DFT results

PET-OMat-S (machine-learned potential) run on MgSiSb2 (space group Pna2_1) finished: volume per atom = 31.1 Å³/atom
DFT (PBEsol) run on Ti3VSi8 (space group C222) finished: volume per atom = 13.5 Å³/atom
DFT (PBE) run on α-Si3N4 (space group P31c), +0.8% biaxial strain in the (11-20) plane finished: volume per atom = 10.8 Å³/atom; vs lab value: unstrained Si3N4 (P31c): volume 10.49 Å³/atom (diffraction)
DFT (PBE) run on Li2PdI6 (space group I4/mmm), pressurized to 0.5 GPa finished: volume per atom = 35.5 Å³/atom
PBE+D3(BJ) run on In2SbBi (space group P4mm) finished: volume per atom = 28.5 Å³/atom
PET-OMat-S (machine-learned potential) run on CuO (space group P4_2/mmc), [100] axis strained uniaxially by +1% finished: volume per atom = 11.1 Å³/atom; vs lab value: unstrained CuO (C2/c): volume 10.13 Å³/atom (diffraction)
DFT (PBEsol) run on Ni2Ge (space group P6_3/mmc), pressurized to 6 GPa finished: volume per atom = 11.1 Å³/atom
DFT-LDA run on ScIrSb (space group P-62m) finished: volume per atom = 18.3 Å³/atom